Simulation summary

VMn$_2$S$_3$ [P6$_3$/mcm]
functional: a study of an altermagnet's splitting in HSE06 (with r2SCAN+rVV10's k-mesh correction)
mean altermagnetic splitting in HSE06: 0.036 eV

NiUAs [P6$_3$/mmc]
functional: r²SCAN
density: 11.06 g/cm³
energy above competing phases: -1 meV/atom
cohesive energy: 5.14 eV/atom
states at Fermi level: 0.98 per eV per atom

Be$_7$NiB$_2$ [I4/mmm], spin-restricted
functional: r²SCAN
shear modulus: 129 GPa
Young's modulus: 303 GPa

perovskite ZnKF$_3$
functional: r²SCAN
volume: 13.2 Å³ per atom
experimental value: volume = 13.29 Å³/atom (diffraction)

NiCr2Se4 [C2/m]
functional: r²SCAN
largest atomic moment: 2.81 μB
magnetisation: 0.00 T
lead of parallel spins over the best other order: -35 meV per magnetic atom

IrSbP [P2$_1$2$_1$2]
functional: r2SCAN+rVV10
volume: 18.5 Å³ per atom

Cr$_3$Al$_5$O$_{12}$ [P1]
functional: r2SCAN+U
formation energy: -3.00 eV per atom

BOF [Pmn2$_1$]
functional: r²SCAN
net magnetic moment: 0.00 μB per atom

CrFeS$_3$ [Pnma]
functional: r²SCAN
volume: 18.5 Å³ per atom

LaRh2B2C [I4/mmm]
functional: r²SCAN
theoretical band gap: 0.00 eV

CdCuFeGd$_6$ [Immm]
functional: r²SCAN
net magnetic moment: 5.16 μB per atom

CrSrO$_2$ [P4/mmm]
functional: r2SCAN+U
theoretical least direct gap: 1.62 eV